Calculated properties

Se$_{4}$SnZr, 2D form, -0.8% biaxial strain in its plane by PBE+SOC => D(E) averaged from about 0.2 eV below to about 0.2 eV above E$_{F}$ 0.194 states/eV per atom
GaAlB2N4 (space group P3m1), -1.5% biaxial strain in the (0001) plane by GGA-PBEsol => electron effective mass 0.77 m_0
Ga$_{6}$N$_{5}$P (space group P3m1) by GFN1-xTB (tight binding) => minimum optical phonon frequency ω$_{min}$ at the Γ point (imaginary modes negative) 43.60 cm⁻¹
H$_{6}$LaO$_{6}$Y (space group P$\bar{6}$) by GGA-PBEsol => density 4.299 g/cm^3, average nearest-neighbor distance ⟨d$_{NN}$⟩ 1.192 angstrom, lattice parameter a 6.365 angstrom, c-axis lattice parameter 3.632 angstrom, average distance from the La site to its 6 nearest neighbors 2.523 angstrom
L21 InMnNi$_{2}$, -1.6% biaxial strain in the (001) plane by PET-OMat-S (machine-learned potential) => average volume per atom 13.8 Å3/atom; vs measured: unstrained InMnNi2 (Fm-3m): volume 13.96 Å³/atom (diffraction)
SSeTi (space group P3m1) by DFT-LDA => D(E) averaged from about 0.2 eV below to about 0.2 eV above E$_{F}$ 0.271 states/eV per atom, ⟨v$_{F}$⟩ 3.719 10⁵ m/s
GeSe (space group F-43m) by revTPSS (remark: doubtful: it includes the strain energy of another functional's geometry) => ΔE$_{f}$ 0.09 eV atom⁻¹; vs measured: GeSe (Pnma): formation enthalpy -50.3 kJ/mol (298.15 K, fluorine combustion calorimetry)
Hf$_{2}$Li$_{6}$O$_{7}$ (space group C2/c), -1.5% biaxial strain in the (001) plane by HSE06@PBE => calculated VBM–CBM gap 5.96 eV